DFT results

DFT (PBE) gives ordered Mg0.25Zn0.75O (I-42m, No. 121) (+0.75% biaxial strain in the (100) plane) a calculated E_gap of 1.24 eV. In the lab, Mg0.25Zn0.75O (alloy, wurtzite, P63mc) shows a band gap of 3.8 eV (film, 300 K, optical absorption).
r2SCAN meta-GGA predicts that Li2AgBi (F-43m, No. 216) (+0.5% uniaxial strain along [001]) has a calculated E_gap of 0.00 eV.
HSE06 hybrid DFT gives wurtzite aluminum monophosphide (P6_3mc, No. 186) a calculated E_gap of 2.67 eV. In the lab, AlP (F-43m) shows a band gap of 2.45 eV (300 K).
HSE06@PBE gives SnTeSeO8 (P3m1, No. 156) (on the lattice of SnMoTeO8) a calculated E_gap of 2.25 eV.
LDA (VWN) predicts that a sheet of WSSe has a calculated E_gap of 1.68 eV.
DFT (PBE) gives PbCdS2 (R3m, No. 160) (on the lattice of PbCdSe2) a calculated E_gap of 1.31 eV.
rSCAN predicts that InTlS2-III (P6_3/mmc, No. 194) has a calculated E_gap of 0.63 eV. Experimentally, InTlS2 (C2/c) has a band gap of 2.2 eV (indirect).
optB86b-vdW gives Nb3CrN4 (Imm2) (at 12 GPa) a calculated E_gap of 0.00 eV.